Simulation summary

* WMoO6 (Pmn2_1), two-dimensional structure, 1 layer: r2SCAN (remark: doubtful) electron affinity χ 7.11 eV
* RuAsP (Pmn2_1), neutral As-on-Ru antisite, 24-atom cell: PBEsol computed gap between the highest occupied and lowest unoccupied levels 0.000 eV
* In2PAs (R3m): PBEsol average volume per atom 26.8 A^3/atom
* Al5P3As2, (100) film, about 8 Å thick ({110} on the underlying cubic axes), with N for the outermost As: PBEsol E_vac − E_VBM 5.20 eV
* Ag (0001) (R-3m), 14.0 Å film: PBEsol average nearest-neighbor distance ⟨dNN⟩ 2.852 Å, film thickness t from the outermost nuclear positions 11.62 Å, minimum nearest-neighbour distance 2.850 Å
* FeCl2 (R-3m): rev-vdW-DF2 near-Fermi-level density of states (DOS, window half-width ≈ 0.2 eV) 0.806 states/eV per atom, Fermi velocity averaged over the Fermi surface 1.495 10⁵ m/s, spin polarisation of the electronic states near the Fermi level -100 %, largest on-site spin moment 3.498 Bohr magnetons [expt.: ordered moment 4.5 μB (CdCl2 type, for Fe, extrapolated to 0 K)]
* BaPtSi3 (I4mm), neutral Si interstitial, 25-atom cell: PBEsol near-Fermi-level density of states (DOS, window half-width ≈ 0.4 eV) 0.315 states/eV per atom
* Pb2SnSe3 (100) (I4/mmm), 6.4 Å film: optB86b-vdW (remark: doubtful: it includes the strain energy of another functional's geometry) surface energy γ 0.64 J/m^2
* Cu2MnGeS4 (Pmn2_1): PBE (remark: doubtful: the gap is so narrow that the bands may be inverted) direction-averaged hole mass mh (harmonic mean) 0.323 m₀
* CeNi2Ge2 (I4/mmm), Ga substituting for Ge, 25% Ga: PBE near-Fermi-level density of states (DOS, window half-width ≈ 0.4 eV) 1.607 states/eV per atom
* TiVSi4 (F222): PBE cell length a 4.694 Å, lattice parameter b 8.127 Å, c-axis lattice parameter 8.457 Å, ρ_calc 4.347 g/cm³, average nearest-neighbor distance ⟨dNN⟩ 2.501 Å, Ti–neighbour distance averaged over the 10 closest atoms 2.634 Å
* InB2P3 (100) (Imm2), 6.8 Å film: PBEsol surface energy γ 0.93 J/m^2
* wurtzite ZnTe (P63mc), (10-10) surface, 7.4 Å film: PBE+D3(BJ) computed smallest direct gap 1.812 eV [expt.: ZnTe (P63mc): band gap 2.3 eV (nanostructure, micro-photoluminescence of single nanowires at room temperature)]
* SrLa3Si8 (C222): LDA ρ_calc 4.835 g/cm³, average nearest-neighbor distance ⟨dNN⟩ 2.581 Å, cell length a 6.056 Å, lattice parameter b 13.65 Å, c-axis lattice parameter 6.056 Å, Sr–neighbour distance averaged over the 12 closest atoms 3.204 Å
* rock-salt TiN (Fm-3m), neutral N interstitial, 32-atom cell, N-rich: PET-MAD-S 1.6 (machine-learned potential) formation energy E_f 4.55 eV
* In2Al8P5As5 (Cm): revPBE (remark: doubtful: it includes the strain energy of another functional's geometry) formation energy from the elements -0.48 eV atom⁻¹